Simulation summary

Crystal  Symmetry  System  Functional  Remark  Result  experiment
L12 La3In  Pm-3m  (111) surface, 14.7 Å film  DFT (PBEsol)  -  work function 3.11 eV  -
CuNaSe  P4/nmm  (1 0 0) surface, 10.1 Å film  DFT (PBEsol)  -  surface energy 0.44 J/m2  -
V₃Si₄As₂  C222  (0 0 1) surface, 19.3 Å film  DFT (PBEsol)  -  density of states within about 0.2 eV of the Fermi level 0.516 states/eV per atom  -
Ba₆SiGeI₄  Fdd2  -  DFT (PBE)  -  volume 45.3 Å³/atom  -
LiAsSe₂  Cc  (0 1 0) surface, 5.4 Å film  DFT (PBEsol)  -  electron affinity 4.40 eV  -
D03-ordered AlFe₃  -  -  DFT (PBEsol)  -  magnetic moment 1.45 μB/atom  saturation moment per atom 1.3 μB
PtSnZr₂Se₈  -  two-dimensional (2D) nanosheet  HSE06 hybrid DFT  doubtful: it includes the strain energy of another functional's geometry  energy of mixing from ZrSnSe4 and ZrPtSe4 as such sheets -9.318 meV/atom  -
TiOBr  Pmmn  two-dimensional (2D) nanosheet, 1 layer  DFT-LDA  -  formation energy -2.52 eV/atom  -
rock-salt CaTe  Fm-3m  (110) surface, 4.5 Å film  DFT-LDA  -  electron affinity 2.80 eV  CaTe (Fm-3m): electron affinity 3.53 eV (temperature dependence of conductivity and thermionic emission)
Al₃NPAs  P3m1  (112̄0) surface, 5.5 Å film  DFT (PBEsol)  -  ionization potential 5.24 eV  -
ordered Sc₀.₆Al₀.₄N  C2/m  (1 0 0) surface, 13.2 Å film  r2SCAN meta-GGA  -  ionization potential 4.10 eV  -
sulvanite-type TaCu₃S₄  -  -  r2SCAN meta-GGA  -  hole mass (harmonic mean over directions) 0.821 m_e  -